DFT results

1. 4H-silicon carbide, ε_biax = -2.4% in the (0001) plane: r²SCAN total energy per atom referenced to zero strain 24.77 meV atom⁻¹, mean in-plane stress σ∥ (positive = tensile) -16.67 GPa
2. trigonal HfV₂S₆ (space group P3̄1m): r²SCAN+D3(BJ)+SOC N(E) within ~0.2 eV of EF 0.524 states/eV per atom, maximum site-projected spin moment 1.181 μB, largest orbital moment magnitude on any atom 0.022 μB
3. monoclinic ScBi₂S₄Br (space group C2/m): BEEF-vdW bulk modulus K 27 GPa
4. 1T-tin disulfide, 4.5 GPa: r²SCAN+D3(BJ) lowest Γ-point phonon frequency excluding acoustic modes (imaginary reported as negative) 223.3 cm-1, average κL at 300 K 14.00 W/m·K, κph(300 K) perpendicular to the c axis 18.12 W/m·K, directionally averaged lattice thermal conductivity at 300 K without isotope scattering 14.53 W/m·K; vs measured: SnS2 (P-3m1): thermal conductivity 3.45 W/(m K) (nanostructure, 16 nm, in the basal plane, 295 K, microfabricated thermoelectric measurement platform)
5. trigonal HfTi₅C₆ (space group P3̄m1): HSEsol N(E) within ~0.4 eV of EF 0.105 states/eV per atom
6. tetragonal Sc₂TaNbGe₂ (space group P4̄m2): PBEsol E_form -0.67 eV atom⁻¹
7. orthorhombic GaAl₂B₂N₅ (space group Imm2), 4 GPa: PBEsol (remark: without LO-TO splitting) maximum zone-center phonon frequency (no LO-TO splitting) 1000 cm-1
8. cubic Ca₆ZrS₈ (space group Fm3̄m): PBEsol (remark: without LO-TO splitting) maximum zone-center phonon frequency (no LO-TO splitting) 299 cm-1
9. BaZnSi2N4 (space group I-4): PBEsol (remark: doubtful) ε∞ (isotropic average) 6.650, long-wavelength refractive index n∞ averaged over polarisation directions 2.579
10. InAl3P2As2 (space group R3m): r²SCAN0 V/N 22.7 Å3/atom
11. rhombohedral Mg₂Zn₃S₄Te (space group R3m), +1.5% biaxial strain parallel to (0001), zero out-of-plane strain: HSE06 lowest Γ-point phonon frequency excluding acoustic modes (imaginary reported as negative) 33.29 cm-1
12. hexagonal Rb₂Ga₂SiGe (space group P6̄m2), ε_biax = +1% in the (0001) plane: MACE-MPA-0 (machine-learned potential) total energy per atom referenced to zero strain 1.856 meV atom⁻¹, mean in-plane stress σ∥ (positive = tensile) 0.963 GPa